DFT results

| compound | symmetry | case | method | calculated E_gap [eV] | measured |
|---|---|---|---|---|---|
| gamma-triphosphorus pentanitride | - | -2.4% [001] uniaxial strain | HSE06@PBE | 4.21 | P3N5 (amorphous): optical gap 5.1 eV (film, approximate value) |
| KYIn2Bi2 | Pmm2, no. 25 | 3 GPa | LDA | 0.00 | - |
| ZrMo2N3 | P6322, no. 182 | (11-20) in-plane biaxial strain of -2.4% | PBE | 0.00 | - |
| Cd2SSe | - | atomically thin sheet | HSE03 | 0.90 | - |
| Ruddlesden–Popper Sr3Ti2O7 | I4/mmm, no. 139 | - | HSE06 | 3.42 | band gap 3.44 eV (powder, 295 K, diffuse reflectance) |
| SnGeN2 | Ima2 | -1.5% biaxial strain in the (001) plane | LDA | 0.70 | - |
| thallium bromide | - | atomically thin sheet, under an in-plane biaxial strain of +1.6% | PW91 | 3.01 | - |
| cotunnite (lead chloride) | Pnma, no. 62 | -0.8% [100] uniaxial strain | PBEsol | 3.73 | unstrained PbCl2 (orthorhombic, Pnma): band gap 4.86 eV (5 K, from n=1 and n=2 excitons, assumed hydrogenic, exciton series) |
| Cd4S2SeTe | Pm, no. 6 | 0.5 GPa | HSE06@PBE | 1.08 | - |
| thortveitite-type cadmium pyroarsenate | - | - | HSE06@PBE | 3.39 | - |
| MnPdNi2 | Pmmm, no. 47 | in the MnFeNi2 lattice | LDA | 0.00 | - |
| vanadium monoselenide | Cmcm, no. 63 | applied [010]–[001] shear of +1.5% | RPBE | 0.48 | - |
| Hf2TiSe3Te3 | - | atomically thin sheet, under an in-plane biaxial strain of +1% | PBEsol | 0.00 | - |
| SbNbO4 | Pnna, no. 52 | - | HSE06 | 3.68 | SbNbO4 (Pna21): band gap 3.1 eV (powder) |
| Pd6Ge2Si | P-6, no. 174 | applied [0001]–[11-20] shear of +2.25% | PBE | 0.00 | - |
| Ba3Si6N2O12 | P-3 | +1% uniaxial strain along [1-100] | PBEsol | 4.63 | unstrained Ba3Si6N2O12 (P-3): optical gap 5.25 eV (powder, Tauc plot with exponent 1/2, diffuse reflectance) |
| TaNb2SbO10 | P4mm, no. 99 | - | PW91 | 1.12 | - |
| Ca2ZrHfO6 | I4/m, no. 87 | - | PBEsol0 | 6.20 | - |
| Hf2ZrNbO8 | Pmm2, no. 25 | +2% axial strain along [100] at fixed cross-section | PBE | 0.00 | - |
| MnVP2 | P-3m1, no. 164 | - | r2SCAN | 0.00 | - |
| hexagonal lanthanum oxide | - | (0001) in-plane biaxial strain of +1% | GW (G0W0@PBE) | 5.34 | unstrained La2O3 (P-3m1): band gap 5.4 eV |
| ZrGe2SiO8 | Imm2, no. 44 | - | r2SCAN | 2.97 | - |
| InS | - | sheet, on the lattice of InSe | HSE06 | 1.85 | - |
| CsKTeCl6 | F-43m, no. 216 | +2% axial strain along [110] at fixed cross-section | PBE | 2.66 | - |